Simulation summary

crystal; space group; system; method; remark; result; experiment
Al2Ga3B3P8; P222, #16; neutral P vacancy (next to 1 B), 32 atoms/cell; DD-RSH-CAM; -; "calculated widest gap near the Fermi level 0.679 eV; calculated gap between filled and empty levels 0.000 eV"; -
RbLiMoO4; Cc; Pb substituting for Li, 1 in 4; HISS; -; "calculated widest gap near the Fermi level 2.882 eV; calculated gap between filled and empty levels 2.369 eV; net spin moment of the cell 1 μB; largest spin moment on one atom 0.504 μB"; -
BaSrAl4O8; P-31m; neutral Al vacancy, 42-atom cell; HSE; -; "calculated widest gap near the Fermi level 3.290 eV; calculated gap between filled and empty levels 0.729 eV; net spin moment of the cell 3 μB; largest spin moment on one atom 0.739 μB"; -
MgGaAlO4 (magnesium gallium aluminum oxide); C2/m, #12; -; PBEsol+D3(BJ); -; "calculated widest gap near the Fermi level 3.768 eV; calculated gap between filled and empty levels 3.768 eV"; -
Sc11Ti2Cu13O26 (scandium titanium copper oxide); P-1, #2; small pair separation; r2SCAN0; doubtful; calculated widest gap near the Fermi level 3.549 eV; -
Ba4NaB3N6; Im-3m, #229; neutral native N interstitial, 28 atoms/cell; HSE; doubtful; calculated widest gap near the Fermi level 2.038 eV; -
ZrO2 (zirconium oxide); P42/nmc, #137; substitutional Ag on the Zr site, 1 of 8 replaced; GW (G₀W₀@r2SCAN); -; "calculated widest gap near the Fermi level 2.906 eV; calculated gap between filled and empty levels 1.351 eV"; undoped ZrO2 (tetragonal, P42/nmc): band gap 5.8 eV
mullite-type Al4Bi2O9; -; substitutional Cr on the Bi site, 1 of 4 replaced; HSE; -; "calculated widest gap near the Fermi level 3.700 eV; calculated gap between filled and empty levels 3.700 eV; net spin moment of the cell 3 μB"; -
SrY2O4 (strontium yttrium oxide); I41/amd, #141; substitutional K on the Sr site, 1 of 4 replaced; DFT-LDA; -; "calculated widest gap near the Fermi level 3.541 eV; calculated gap between filled and empty levels 0.000 eV"; undoped SrY2O4 (Pnma): band gap 6.1 eV (vacuum-ultraviolet reflectance)
ordered Sn0.5Ge0.5Si2N4; Pm, #6; neutral Ge antisite on the Si site (site 1 of 4), 28 atoms/cell; HSE06@PBE; -; "calculated widest gap near the Fermi level 4.218 eV; calculated gap between filled and empty levels 4.218 eV"; -
NaInSb (sodium indium antimonide); P1, #1; substitutional Te on the Sb site (8-fold site), 1 of 12 replaced; HSE; -; "calculated widest gap near the Fermi level 0.207 eV; calculated gap between filled and empty levels 0.000 eV"; -
TiGeSi2O8; Pm, #6; substitutional Al on the Ge site, 1 of 4 replaced; DFT-LDA; -; "calculated widest gap near the Fermi level 1.247 eV; calculated gap between filled and empty levels 0.000 eV"; -
sodalite-type Al6Cd4O12Te; -; -; mBEEF; -; "calculated widest gap near the Fermi level 3.330 eV; calculated gap between filled and empty levels 3.330 eV"; -
Na2ZrSe3; C2/m; Mg substituting for Na (site 1 of 3), 1 in 12; GGA-PBEsol; -; "calculated widest gap near the Fermi level 1.071 eV; calculated gap between filled and empty levels 0.000 eV"; -
InMn2GaO6; R3; Cl substituting for O (3-fold site), 1 in 24; r2SCAN+rVV10; -; "calculated widest gap near the Fermi level 0.461 eV; calculated gap between filled and empty levels 0.461 eV"; -
BaTl2Cr2O8 (barium thallium chromium oxide); R-3m, #166; neutral native O interstitial, 26 atoms/cell; HSE; doubtful; calculated widest gap near the Fermi level 1.837 eV; -
GeS2; I-42d, #122; substitutional Te on the S site, doped with 12.5% tellurium; HSE; -; "calculated widest gap near the Fermi level 2.763 eV; calculated gap between filled and empty levels 2.763 eV"; undoped GeS2 (amorphous): optical gap 3.07 eV (298 K, Tauc gap)
chalcopyrite CdGeP2; I-42d, #122; substitutional F on the P site, 1 of 16 replaced; GGA-PBEsol; -; "calculated widest gap near the Fermi level 0.516 eV; calculated gap between filled and empty levels 0.516 eV"; undoped CdGeP2 (I-42d): band gap 1.8 eV
ordered Cd0.375Zn0.625S0.625Se0.375; Pm, #6; -; HSE; -; "calculated widest gap near the Fermi level 2.118 eV; calculated gap between filled and empty levels 2.118 eV"; -
Sr2SbBr; R-3m, #166; -; HSE; -; "calculated widest gap near the Fermi level 1.586 eV; calculated gap between filled and empty levels 1.586 eV"; -
LaCa4B3O10; Cm, #8; substitutional S on the O site (site 2 of 6), 1 of 20 replaced; HSE; -; "calculated widest gap near the Fermi level 5.724 eV; calculated gap between filled and empty levels 5.724 eV"; -
CuBaSeF; P4/nmm, #129; substitutional S on the F site, 1 of 8 replaced; HSE; -; "calculated widest gap near the Fermi level 2.546 eV; calculated gap between filled and empty levels 0.000 eV"; CuBaSeF (P4/nmm): band gap 3.0 eV (298 K, bulk sample, undoped)
In5Al3Sb8; Amm2; Sn substituting for Sb (site 4 of 6), 1 in 16; r²SCAN; -; "calculated widest gap near the Fermi level 0.484 eV; calculated gap between filled and empty levels 0.000 eV"; -
Rb2H2SeO2Cl4; Cmc21, #36; substitutional F on the O site (3-fold site), 1 of 8 replaced; r2SCANh; -; "calculated widest gap near the Fermi level 2.188 eV; calculated gap between filled and empty levels 2.188 eV; net spin moment of the cell 1 μB; largest spin moment on one atom 0.461 μB"; -
zinc-blende AlN; -; -; DFT-LDA; -; "calculated widest gap near the Fermi level 3.235 eV; calculated gap between filled and empty levels 3.235 eV"; band gap 5.34 eV (zincblende)
In5Ga2P7 (indium gallium phosphide); R3m, #160; -; r2SCAN-L; -; "calculated widest gap near the Fermi level 0.831 eV; calculated gap between filled and empty levels 0.831 eV"; -
CaPS3; -; neutral P vacancy in a sheet, 40 atoms/cell; HSE; -; "calculated widest gap near the Fermi level 1.558 eV; calculated gap between filled and empty levels 1.370 eV; net spin moment of the cell 1 μB; largest spin moment on one atom 0.192 μB"; -
HfSe3; P21/m; -; r2SCAN+rVV10; -; "calculated widest gap near the Fermi level 0.525 eV; calculated gap between filled and empty levels 0.525 eV"; optical gap 1.02 eV (ZrSe3 type, diffuse reflectance spectroscopy)
K2SnZrSe4 (potassium tin zirconium selenide); P2/m, #10; substitutional Hf on the Zr site, 1 of 4 replaced; ωB97X; doubtful; "calculated widest gap near the Fermi level 4.766 eV; calculated gap between filled and empty levels 4.766 eV"; -
Li5NBr2; Immm, #71; substitutional Cl on the Br site, 1 of 8 replaced; r²SCAN; -; "calculated widest gap near the Fermi level 2.730 eV; calculated gap between filled and empty levels 2.730 eV"; -
GdVO4 (gadolinium vanadium oxide); I41/amd, #141; -; HSE; -; "calculated widest gap near the Fermi level 4.438 eV; calculated gap between filled and empty levels 4.438 eV; largest spin moment on one atom 6.843 μB"; -
ordered ZnSiP0.5As1.5; C2, #5; -; HSE; -; "calculated widest gap near the Fermi level 1.817 eV; calculated gap between filled and empty levels 1.817 eV"; -